Co2Nb [No. 227]
functional: DFT (PBEsol)
lattice constant a: 6.636 Å
density: 9.581 g/cm³
mean distance to the nearest neighbour: 2.481 Å
experiment: a = 6.773 Å (C15, 298 K)

MoW3Se6Te2 [No. 25]
functional: PBE+D3(BJ)
lattice constant a: 3.332 Å
lattice constant b: 13.08 Å
lattice constant c: 5.757 Å
density: 9.111 g/cm³
mean distance to the nearest neighbour: 2.562 Å
shortest distance from W to its first shell of neighbours: 2.521 Å

GeSb2Te4 (GST-124), sheet
functional: DFT (PBEsol)
lattice constant a: 4.192 Å
mean distance to the nearest neighbour: 2.949 Å
height between the outermost atoms: 10.92 Å

Tl3SbI6 [No. 225], P = 6 GPa
functional: DFT (PBE)
lattice constant a: 11.56 Å
density: 6.426 g/cm³
mean distance to the nearest neighbour: 3.107 Å
mean distance from the I site to its 2 nearest neighbours: 2.891 Å

hexagonal strontium manganese trioxide [No. 194], (0001) biaxial strain, ε = -4.5%
functional: DFT (PBE)
remark: not the ground state
lattice constant a: 5.257 Å
lattice constant c: 9.409 Å
density: 5.620 g/cm³
mean distance to the nearest neighbour: 2.033 Å
shortest distance from O to its first shell of neighbours: 1.869 Å
longest distance from O to its first shell of neighbours: 1.907 Å
experiment: unstrained SrMnO3 (4H hexagonal perovskite, P63/mmc): a = 5.454, c = 9.092 Å (powder, diffraction)

In2Al5 [I4/mmm]
functional: DFT (PBEsol)
lattice constant a: 2.951 Å
lattice constant c: 30.61 Å
density: 4.544 g/cm³
mean distance to the nearest neighbour: 2.883 Å

VWS4 [No. 187]
functional: PBE+D3(BJ)
lattice constant a: 3.147 Å
lattice constant c: 11.85 Å
density: 5.931 g/cm³
mean distance to the nearest neighbour: 2.373 Å
shortest distance from V to its first shell of neighbours: 2.342 Å
longest distance from V to its first shell of neighbours: 2.342 Å

Sn2Ge3Si7 [No. 8], +1.5% strain applied along the [001] axis
functional: r2SCAN meta-GGA
lattice constant a: 20.93 Å
lattice constant b: 3.947 Å
lattice constant c: 6.694 Å
density: 3.917 g/cm³
mean distance to the nearest neighbour: 2.428 Å
shortest distance from Si to its first shell of neighbours: 2.377 Å

K2SbNbO6 [No. 6]
functional: r2SCAN meta-GGA
lattice constant a: 3.997 Å
lattice constant b: 7.930 Å
lattice constant c: 3.998 Å
density: 5.095 g/cm³
mean distance to the nearest neighbour: 2.119 Å
β of the conventional cell: 90.06 °

PbSiGe2 [No. 115], -1% strain applied along the [110] axis
functional: DFT (PBEsol)
lattice constant a: 4.137 Å
lattice constant c: 24.09 Å
density: 6.131 g/cm³
mean distance to the nearest neighbour: 2.518 Å
shortest distance from Ge to its first shell of neighbours: 2.443 Å
longest distance from Ge to its first shell of neighbours: 2.688 Å

Lu2Bi2AsCl [P3m1], at 2 GPa
functional: r2SCAN+D3(BJ)
lattice constant a: 3.788 Å
lattice constant c: 25.80 Å
density: 9.098 g/cm³
mean distance to the nearest neighbour: 2.910 Å
shortest distance from Bi to its first shell of neighbours: 2.807 Å
longest distance from Bi to its first shell of neighbours: 3.788 Å

As2Sb2SeTe5 [No. 6]
functional: PBE+D3(BJ)
lattice constant a: 7.123 Å
lattice constant b: 4.118 Å
lattice constant c: 9.958 Å
density: 6.490 g/cm³
mean distance to the nearest neighbour: 2.850 Å
β of the conventional cell: 103.4 °

tetragonal thallium monosulfide [No. 140], P = 2 GPa
functional: r2SCAN meta-GGA
lattice constant a: 7.686 Å
lattice constant c: 6.821 Å
density: 7.794 g/cm³
mean distance to the nearest neighbour: 2.749 Å
shortest distance from Tl to its first shell of neighbours: 2.562 Å
longest distance from Tl to its first shell of neighbours: 3.410 Å
experiment: TlS (I4/mcm) at ambient pressure: a = 7.79, c = 6.79 Å (powder X-ray diffraction at room temperature); TlS (tetragonal, I4/mcm) at ambient pressure: density 7.61 g/cm³

Ga3InO6 [No. 146], -1.2% strain applied along the [0001] axis
functional: DFT (PBE)
lattice constant a: 5.203 Å
lattice constant c: 13.71 Å
density: 6.506 g/cm³
mean distance to the nearest neighbour: 1.973 Å
shortest distance from In to its first shell of neighbours: 2.108 Å
longest distance from In to its first shell of neighbours: 2.285 Å

Ga2Ni3Tb [No. 191]
functional: DFT (PBE)
lattice constant a: 8.914 Å
lattice constant c: 3.940 Å

Zr3Ti2N5 [C2/m], -3% biaxial strain in the (100) plane
functional: DFT (PBE)
lattice constant a: 9.995 Å
lattice constant b: 4.351 Å
lattice constant c: 6.848 Å
density: 6.797 g/cm³
mean distance to the nearest neighbour: 2.143 Å
shortest distance from Zr to its first shell of neighbours: 2.175 Å

InCs3I3Br3 [No. 160], P = 1 GPa
functional: DFT (PBEsol)
lattice constant a: 8.744 Å
lattice constant c: 20.00 Å
density: 4.266 g/cm³
mean distance to the nearest neighbour: 3.020 Å
mean distance from the In site to its 6 nearest neighbours: 2.755 Å

PdTeSe [No. 14], -0.8% strain applied along the [001] axis
functional: DFT (PBE)
lattice constant a: 6.796 Å
lattice constant b: 6.358 Å
lattice constant c: 6.445 Å
density: 7.467 g/cm³
mean distance to the nearest neighbour: 2.587 Å
shortest distance from Te to its first shell of neighbours: 2.669 Å

Ni2FeMn [No. 47], (001) biaxial strain, ε = +0.8%
functional: DFT (PBEsol)
remark: not the ground state
lattice constant a: 2.461 Å
lattice constant b: 3.578 Å
lattice constant c: 4.882 Å
density: 8.811 g/cm³
mean distance to the nearest neighbour: 2.440 Å
shortest distance from Fe to its first shell of neighbours: 2.441 Å

Tl2CO3 [C2/m], +3% biaxial strain in the (010) plane
functional: r2SCAN meta-GGA
lattice constant a: 11.36 Å
lattice constant b: 5.408 Å
lattice constant c: 7.127 Å
density: 7.227 g/cm³
mean distance to the nearest neighbour: 1.778 Å
shortest distance from C to its first shell of neighbours: 1.294 Å
experiment: unstrained Tl2CO3 (C2/m): density 7.16 g/cm³

SnGeSSe [No. 26]
functional: DFT (PBEsol)
lattice constant a: 3.916 Å
lattice constant b: 4.224 Å
lattice constant c: 10.98 Å
density: 5.529 g/cm³
mean distance to the nearest neighbour: 2.509 Å

Ti4Zn3SnO12 [No. 204]
functional: DFT (PBEsol)
lattice constant a: 7.465 Å
density: 5.576 g/cm³
mean distance to the nearest neighbour: 2.009 Å

Al5Cu2Ni3 [No. 123], +3% strain applied along the [110] axis
functional: DFT (PBE)
lattice constant a: 2.961 Å
lattice constant c: 14.49 Å
density: 5.725 g/cm³
mean distance to the nearest neighbour: 2.508 Å
shortest distance from Cu to its first shell of neighbours: 2.569 Å
longest distance from Cu to its first shell of neighbours: 2.961 Å

Sn4Ge4Te9S3 [No. 1]
functional: rVV10
lattice constant a: 7.769 Å
lattice constant b: 8.032 Å
lattice constant c: 10.69 Å
density: 5.152 g/cm³
mean distance to the nearest neighbour: 2.576 Å

LaSnAlTiO6 [F-43m]
functional: DFT (PBEsol)
lattice constant a: 7.679 Å
density: 6.284 g/cm³
mean distance to the nearest neighbour: 2.065 Å
shortest distance from Sn to its first shell of neighbours: 2.715 Å
longest distance from Sn to its first shell of neighbours: 2.715 Å

CuMnO2F2 [P21/c]
functional: PBE+U
lattice constant a: 7.276 Å
lattice constant b: 5.005 Å
lattice constant c: 7.189 Å
β of the conventional cell: 102.2 °

MgCdSn2O6 [R3]
functional: DFT (PBEsol)
lattice constant a: 5.398 Å
lattice constant c: 14.43 Å
density: 6.434 g/cm³
mean distance to the nearest neighbour: 2.071 Å
shortest distance from O to its first shell of neighbours: 2.048 Å
longest distance from O to its first shell of neighbours: 2.202 Å

Cd2LaTaN4 [I-4m2], at 12 GPa
functional: DFT (PBEsol)
lattice constant a: 4.477 Å
lattice constant c: 10.40 Å
density: 9.571 g/cm³
mean distance to the nearest neighbour: 2.173 Å
shortest distance from La to its first shell of neighbours: 2.314 Å
longest distance from La to its first shell of neighbours: 2.570 Å

InZnVO4 [P2221]
functional: PBE+U
lattice constant a: 6.251 Å
lattice constant b: 6.252 Å
lattice constant c: 8.757 Å

Ti6AlSiC4 [P-6m2]
functional: DFT (PBE)
lattice constant a: 3.076 Å
lattice constant c: 18.18 Å
density: 4.350 g/cm³
mean distance to the nearest neighbour: 2.221 Å
shortest distance from Si to its first shell of neighbours: 2.710 Å
longest distance from Si to its first shell of neighbours: 2.710 Å
experiment: Ti3Si0.5Al0.5C2 (alloy, P63/mmc): density 4.35 g/cm³ (polycrystal, 298 K)

Al4CuRu [No. 129], (001) biaxial strain, ε = +2%
functional: DFT (PBE)
lattice constant a: 4.218 Å
lattice constant c: 11.42 Å
density: 4.454 g/cm³
mean distance to the nearest neighbour: 2.539 Å
shortest distance from Cu to its first shell of neighbours: 2.526 Å
longest distance from Cu to its first shell of neighbours: 2.571 Å

Li2SrTa2S7 [I4/mmm]
functional: DFT (PBE)
lattice constant a: 4.879 Å
lattice constant c: 21.05 Å
density: 4.560 g/cm³
mean distance to the nearest neighbour: 2.494 Å